Benchmark for Rb2MnTe2 (Ibam)

Volume: calculated: r2SCAN meta-GGA 39.92 Å³/atom; GGA-PBEsol 38.3 Å³/atom; r2SCAN+rVV10 38.74 Å³/atom; MACE-MPA-0 (machine-learned potential) 41.03 Å³/atom; GGA-PBE 40.72 Å³/atom; SevenNet-l3i5 (machine-learned potential) 41.07 Å³/atom; PET-OMat-S (machine-learned potential) 41 Å³/atom | lab: 39.08 Å³/atom (diffraction)